{"compound": "rhombohedral BaTiO3", "method": "SevenNet-l3i5+D3(BJ) (machine-learned potential)", "mean atomic volume [Å3/atom]": 13.1, "experiment": "volume = 12.85 Å³/atom (diffraction)"}
{"compound": "orthorhombic MgSiN2", "space_group": "Pna21", "system": "+1.2% biaxial strain in the (010) plane", "method": "PBE", "mean atomic volume [Å3/atom]": 11.1}
{"compound": "RhPt", "space_group": "No. 123", "system": "+0.8% biaxial strain in the (110) plane", "method": "optB88-vdW", "mean atomic volume [Å3/atom]": 15.1}
{"compound": "Sc5InN6", "space_group": "No. 12", "method": "PET-OMat-S (machine-learned potential)", "mean atomic volume [Å3/atom]": 11.8}
{"compound": "Fe3Co3PtNi5", "space_group": "No. 6", "system": "-2.4% uniaxial strain along [001]", "method": "EAM (force field)", "mean atomic volume [Å3/atom]": 11.2}
{"compound": "ZrTi4N5", "space_group": "No. 87", "system": "+1% biaxial strain in the (001) plane", "method": "r2SCAN", "mean atomic volume [Å3/atom]": 10.3}
{"compound": "InGa4Al3N8", "space_group": "No. 8", "system": "+2% uniaxial strain along [001]", "method": "PBE", "mean atomic volume [Å3/atom]": 11.9}
{"compound": "rock salt SrS", "method": "r2SCAN", "mean atomic volume [Å3/atom]": 27.6, "experiment": "volume = 27.14 Å³/atom (diffraction)"}